zircon-type yttrium orthophosphate (on the r2SCAN structure) was studied in r2SCANh, where its calculated least direct gap equals 7.77 eV. In experiments on it, the optical gap is 8.55 eV (powder, 7 K, exciton peak in VUV luminescence excitation spectrum).

rhombohedral InNaSe2 (R-3m, No. 166) was studied in rVV10, where its formation energy equals -0.80 eV per atom.